Simulation summary

SnPbZn₁₂Nd₄Ge₄ (Pmm2) by r2SCAN => average volume per atom 19.6 Å³ per atom
cubic antiperovskite Li₃SeF by HSE06 => average volume per atom 12.4 Å³ per atom
Ta₂Zr₂HfO₁₁ (Pnna) by r2SCAN => average volume per atom 12.3 Å³ per atom
Hf4AsN4Br2 (R-3m) by r2SCAN+D4 => average volume per atom 17.0 Å³ per atom
InY₂NaS₄ (R-3m) by r2SCAN => average volume per atom 24.2 Å³ per atom
BiPdLi (P6₃/mmc) by r2SCAN => average volume per atom 19.4 Å³ per atom
NbZn2 (P63/mmc) by r2SCAN => average volume per atom 14.8 Å³ per atom
Mo₃S₄ (R-3) by r2SCAN => average volume per atom 19.3 Å³ per atom; vs expt.: volume = 18.99 Å³/atom (diffraction)
PdNiZnO₄ (P2/m) by r2SCAN+U => average volume per atom 10.9 Å³ per atom
Yb4Bi3 (I-43d) by PBEsol => average volume per atom 29.4 Å³ per atom
Bi₆Mg₅CaBa₃ (P31m) by r2SCAN => average volume per atom 35.4 Å³ per atom
cubic europium(II) titanate by r2SCAN => average volume per atom 11.8 Å³ per atom; vs expt.: volume = 11.91 Å³/atom (diffraction)
Ga₂InNi₃ (P-3m1) by r2SCAN => average volume per atom 13.2 Å³ per atom
Mo₃LiN₄ (P6₃/mmc) by r2SCAN => average volume per atom 9.7 Å³ per atom
Ba2Ge (Pnma) by r2SCAN => average volume per atom 39.0 Å³ per atom; vs expt.: volume = 38.42 Å³/atom (diffraction)
NiCoFe₂ (P4/mmm) by r2SCAN => average volume per atom 11.4 Å³ per atom